Calculated properties

MACE-MPA-0 (machine-learned potential) gives MnPt2 (space group Immm) (remark: not the ground state) an atomic volume of 15 Å^3/atom.

r2SCAN gives Ca3Ag (space group P-6m2) an atomic volume of 36 Å^3/atom.

rigid-ion Morse (force field) predicts that TiSiO4 (space group Pnc2) (remark: doubtful: it relaxed to a cell whose proportions differ from the given one's by over 8%) has an atomic volume of 10 Å^3/atom.

r2SCAN+rVV10 gives Ba3Sc4O9 (space group R-3) (+4.5% biaxial strain parallel to (11-20)) an atomic volume of 15 Å^3/atom.

PBEsol predicts that SrS2 (strontium disulfide) (space group I4/mcm) has an atomic volume of 23 Å^3/atom.

HSE06 gives ordered In0.6Ga0.4P0.8Sb0.2 (space group R3m) (+0.8% biaxial strain parallel to (0001)) an atomic volume of 26 Å^3/atom.

r2SCAN+rVV10 gives CaIn2O4 (space group Fd-3m) an atomic volume of 14 Å^3/atom.

r2SCAN predicts that C15 LaMg2 (space group Fd-3m) has an atomic volume of 28 Å^3/atom. Experiment gives it a volume of 28.14 Å³/atom (diffraction).